According to GGA-PBE, brownmillerite Sr2In2O5 has an atomic volume of 16.1 Å³/atom. In experiments on it, the volume is 15.46 Å³/atom (diffraction).
According to PBE+D3(BJ), Hf2Zr2SnS10 (P-3m1) (+1.5% biaxial strain in the (0001) plane) has an atomic volume of 22.3 Å³/atom.
According to GGA-PBE, Ba2CrSi2O8 (P4bm, No. 100) has an atomic volume of 15.0 Å³/atom.
At the PET-OMAD-S (machine-learned potential) level, ordered Ge0.5Si0.5O2 (Cmmm, No. 65) (+0.8% strain applied along the [100] axis) shows an atomic volume of 8.7 Å³/atom.
At the r²SCAN level, GaYN2 (P3m1) shows an atomic volume of 14.9 Å³/atom.
According to EAM (force field), B2 CoAl (Pm-3m) (-1% uniaxial strain along [111]) has an atomic volume of 10.9 Å³/atom.
At the PET-OMat-S (machine-learned potential) level, In2GaSb2Bi (Imm2, No. 44) (-1.5% strain applied along the [001] axis) shows an atomic volume of 35.4 Å³/atom.
According to PET-OMAD-S (machine-learned potential), Si2CGe (P3m1, No. 156) has an atomic volume of 15.0 Å³/atom.
According to GGA-PBE, ZrTi2Cr2N5 (R3m, No. 160) has an atomic volume of 9.8 Å³/atom.
According to GGA-PBEsol, Pb2ZrTiO6 (I4mm, No. 107) has an atomic volume of 13.3 Å³/atom.
According to EAM (force field), FeNi2 (I4/mmm, No. 139) has an atomic volume of 11.1 Å³/atom.
At the PET-OMat-S+D3(BJ) (machine-learned potential) level, Ba2YNbO6 (Fm-3m) (+1.5% uniaxial strain along [111]) shows an atomic volume of 15.4 Å³/atom. In experiments on unstrained Ba2YNbO6 (Fm-3m), the volume is 14.99 Å³/atom (diffraction).
At the SevenNet-0 (machine-learned potential) level, CaZrPd4P4 (C2/m, No. 12) (remark: doubtful: it relaxed to a cell whose proportions differ from the given one's by over 8%) shows an atomic volume of 16.6 Å³/atom.
According to GGA-PBE, rocksalt PbS (2 GPa) has an atomic volume of 26.1 Å³/atom. In the lab, PbS (Fm-3m) at ambient pressure shows a volume of 25.98 Å³/atom (200 K, diffraction).
At the CHGNet 0.3.0 (machine-learned potential) level, Lu2O2Se (P-3m1, No. 164) shows an atomic volume of 16.5 Å³/atom.
At the rev-vdW-DF2 level, Ca2N (R-3m, No. 166) shows an atomic volume of 23.9 Å³/atom. In experiments on it, the volume is 24.02 Å³/atom (298 K, diffraction).